[DD-PBE0] Y2Se3 (C2/m): theoretical E_gap = 2.18 eV
[AK13] WCa3O6 (C2/m, No. 12), -3% uniaxial strain along [100]: theoretical E_gap = 3.70 eV; vs measured: unstrained WCa3O6 (P21/c): band gap 3.6 eV (powder, diffuse reflectance)
[HSE06] Nb2PdSe6 (C2/m, No. 12): theoretical E_gap = 0.00 eV
[PBEsol] CdI2-type HfS2, at 8 GPa: theoretical E_gap = 0.18 eV; vs measured: HfS2 (1T octahedral layered, P-3m1) at ambient pressure: band gap 1.96 eV
[HSE06] SnZnAs2 (R3m, No. 160): theoretical E_gap = 0.00 eV; vs measured: SnZnAs2 (chalcopyrite, I-42d): band gap 0.73 eV (300 K)
[HSE06] Pb3Sn5O12 (P1, No. 1): theoretical E_gap = 0.99 eV
[HSE06] AlAgTe2 (Pmn2_1, No. 31), +1.6% biaxial strain in the (100) plane: theoretical E_gap = 0.60 eV; vs measured: unstrained AlAgTe2 (chalcopyrite, I-42d): band gap 2.2 eV
[r²SCAN+rVV10] TiVB4 (P6/mmm), 2 + 2 superlattice: theoretical E_gap = 0.00 eV
[HSE06] AlFe2Zr2 (C2/m, No. 12): theoretical E_gap = 0.00 eV
[PBEsol0] SnZnN2 (R3m, No. 160): theoretical E_gap = 0.39 eV
[DD-r²SCANH] Ta2O5 (Cmmm, No. 65), at 9 GPa: theoretical E_gap = 4.48 eV; vs measured: Ta2O5 (phase not stated): band gap 4.0 eV (n-type)
[LDA] Sr2CaO3 (P-3m1): theoretical E_gap = 3.11 eV
[mBJ] ordered Ga0.5Al0.5N (P4/mmm, No. 123), at 12 GPa: theoretical E_gap = 3.01 eV
[HISS] GaIn3AsPSb2 (Cm, No. 8): theoretical E_gap = 0.53 eV
[BLYP] BaClBr (P4/nmm, No. 129): theoretical E_gap = 4.71 eV
[PBE0] IrAsS (P2_13, No. 198), on the lattice of IrSbS: theoretical E_gap = 3.07 eV
[r²SCAN] RbNa2AgSO (Pmn21): theoretical E_gap = 2.10 eV
[PBEsol+D3(BJ)] C5P4 (R3c, No. 161): theoretical E_gap = 2.62 eV
[HSE06] Al2O3 (R-3, No. 148): theoretical E_gap = 7.94 eV; vs measured: Al2O3 (R-3c): band gap 8.8 eV
[HSE06+D3(BJ)] 1T-NbSe2, +0.75% uniaxial strain along [1-100]: theoretical E_gap = 0.00 eV; vs measured: unstrained NbSe2 (P63/mmc): band gap 0 eV (a metal, no gap)
[r²SCAN+D3(BJ)] ZrTe2 (R-3m, No. 166), +2.4% uniaxial strain along [11-20], other dimensions held: theoretical E_gap = 0.00 eV
[LDA] Ag2BaSe2 (P-3m1, No. 164), on the lattice of SrAg2Se2: theoretical E_gap = 0.52 eV
[HSE06] TaKO3 (R-3, No. 148): theoretical E_gap = 6.16 eV; vs measured: TaKO3 (cubic perovskite, Pm-3m): band gap 3.57 eV (electroreflectance)
[HSE06] Na4Zn (I4/mmm): theoretical E_gap = 0.00 eV
[LDA] SnSi5 (P3m1, No. 156), +3% biaxial strain in the (0001) plane, other dimensions held: theoretical E_gap = 0.15 eV
[vdW-DF3-opt2] Rh4Ta3Hf (Cm, No. 8), -0.8% biaxial strain in the (001) plane: theoretical E_gap = 0.00 eV
[r²SCAN] NaCaLuH6 (P-6), at 2.5 GPa: theoretical E_gap = 3.61 eV
[PBEsol+D3(BJ)] CdCaNaSb (F-43m, No. 216): theoretical E_gap = 0.23 eV
[r²SCAN] InZr2N (R-3m, No. 166): theoretical E_gap = 0.00 eV
[HSE06] Ag3Ni (Pm-3m, No. 221): theoretical E_gap = 0.00 eV
[SCAN] ordered CaS0.25Se0.75 (P4/mmm, No. 123): theoretical E_gap = 2.56 eV
[LDA] Au3RbTe2 (P-3m1, No. 164) (remark: doubtful: it relaxed to a cell whose proportions differ from the given one's by over 8%): theoretical E_gap = 0.48 eV